First-principles data

With hybrid DFT (HSE06), we obtain for Sc₂InC (P6₃/mmc) a theoretical energy band gap of 0.00 eV.
Calculations on CdZn3S4 (I-42m) with hybrid DFT (HSE06) yield a theoretical energy band gap of 2.99 eV. In experiments on Cd0.25Zn0.75S (alloy, P63mc), the band gap is 3.2 eV (film, optical absorption).
With hybrid DFT (HSE06), we obtain for Sr3Ga3TaSi2O14 (P321) a theoretical energy band gap of 5.82 eV.
With hybrid DFT (HSE06), we obtain for Y₁₁Al₂₀RuO₄₈ (F222) a theoretical energy band gap of 2.93 eV.
With r²SCAN+rVV10, we obtain for SrIn3 (P63/mmc) a theoretical energy band gap of 0.00 eV.
Calculations on Dy₂Pd₂Ge₃ (Cmcm) with DFT (r2SCAN) (remark: 4f levels left out) yield a theoretical energy band gap of 0.00 eV.
Calculations on AgZnGaTe₃ (I4̄2d) with hybrid DFT (HSE06) yield a theoretical energy band gap of 1.30 eV.
With hybrid DFT (HSE06), we obtain for β-yttrium disilicate a theoretical energy band gap of 6.60 eV.
With hybrid DFT (HSE06), we obtain for Na₂ZnO₂ (P2₁/c) a theoretical energy band gap of 2.75 eV.
With r²SCAN+rVV10, we obtain for Sr3Al3N5 (P-1) a theoretical energy band gap of 2.69 eV.
Calculations on Ca₁₆Ge₁₅SiO₄₈ (P1̄) with r²SCANh yield a theoretical energy band gap of 3.87 eV.
Calculations on Th₄Ge₃N₂ (C2/m) with r²SCAN+rVV10 yield a theoretical energy band gap of 0.00 eV.